compound & symmetry & system & experimental value & method & result \\
\hline
Bh CoPt & P-6m2 & - & CoPt (P4/mmm): ordered moment = 1.7 μB (powder, for Co, neutron diffraction) & DFT (r2SCAN) & average DOS within approximately ±0.2 eV of the Fermi level 0.854 states/eV per atom; ⟨vF⟩ 4.236 10⁵ m/s; spin polarization near the Fermi level -64.03 %; largest atomic spin magnetic moment 2.079 Bohr magnetons \\
CoNiRuSi6 & P3m1 & +2% axial strain in the [1-100] direction & - & DFT (r2SCAN) & average DOS within approximately ±0.2 eV of the Fermi level 0.308 states/eV per atom \\
TiHfCN & R3m & - & - & DFT (r2SCAN) & average DOS within approximately ±0.2 eV of the Fermi level 0.282 states/eV per atom; ⟨vF⟩ 6.951 10⁵ m/s \\
NbWS4 & P-6m2 & - & - & DFT (r2SCAN) & average DOS within approximately ±0.2 eV of the Fermi level 0.423 states/eV per atom \\
BaFe2I2P2 & C2/m & in the BaFe2P2Br2 lattice & - & DFT-PBEsol & average DOS within approximately ±0.2 eV of the Fermi level 0.485 states/eV per atom; spin polarization near the Fermi level 22.27 %; largest atomic spin magnetic moment 1.165 Bohr magnetons \\
GeOV2 & Cmmm & 8 GPa & - & DFT-PBEsol & average DOS within approximately ±0.2 eV of the Fermi level 0.626 states/eV per atom \\
Al3Ni & I4/mmm & - & - & SCAN & average DOS within approximately ±0.2 eV of the Fermi level 0.485 states/eV per atom; ⟨vF⟩ 6.870 10⁵ m/s \\
CGe2Si & P3m1 & - & - & DFT (LDA) & average DOS within approximately ±0.2 eV of the Fermi level 0.311 states/eV per atom; ⟨vF⟩ 8.954 10⁵ m/s \\
NaCl-type AsIn & - & - & - & PBE+D3 & average DOS within approximately ±0.2 eV of the Fermi level 0.589 states/eV per atom; ⟨vF⟩ 8.184 10⁵ m/s; relative energy vs. the P4/mmm polymorph -173.1 meV atom⁻¹ \\
MoN4TaW2 & P-3m1 & (0001) plane strained biaxially by -0.8% & - & DFT-PBE & average DOS within approximately ±0.2 eV of the Fermi level 0.419 states/eV per atom \\
ReTaTe4 & P-6m2 & - & - & PW91 & average DOS within approximately ±0.2 eV of the Fermi level 0.798 states/eV per atom \\
LiNi3Cu3Sn & Amm2 & -1.6% biaxial strain in the (100) plane & - & DFT-PBEsol & average DOS within approximately ±0.2 eV of the Fermi level 0.466 states/eV per atom; energy difference ΔE with respect to the unstrained lattice 5.737 meV atom⁻¹; average in-plane stress (tensile positive) -4.905 GPa \\
Co2Si6Zr & P-3m1 & (11-20) plane strained biaxially by +2% & - & revPBE & average DOS within approximately ±0.2 eV of the Fermi level 0.309 states/eV per atom; energy difference ΔE with respect to the unstrained lattice 9.255 meV atom⁻¹; average in-plane stress (tensile positive) 4.751 GPa \\
SrMn2Si2 & P4mm & - & - & DFT-PBEsol & average DOS within approximately ±0.2 eV of the Fermi level 0.592 states/eV per atom; spin polarization near the Fermi level -51.96 %; largest atomic spin magnetic moment 2.222 Bohr magnetons \\
GaNaSeTe & R3m & - & - & DFT (LDA) & average DOS within approximately ±0.2 eV of the Fermi level 0.811 states/eV per atom; ⟨vF⟩ 3.726 10⁵ m/s \\
HoBi & Fm-3m & +1.5% shear strain between [110] and [001] & unstrained HoBi (tetragonally distorted rock-salt, antiferromagnetic, Fm-3m): ordered moment = 10.3 μB (single crystal, for Ho, single-crystal neutron diffraction refinement) & DFT-PBE & average DOS within approximately ±0.2 eV of the Fermi level 8.902 states/eV per atom; ⟨vF⟩ 0.338 10⁵ m/s; spin polarization near the Fermi level -96.10 %; largest atomic spin magnetic moment 3.631 Bohr magnetons \\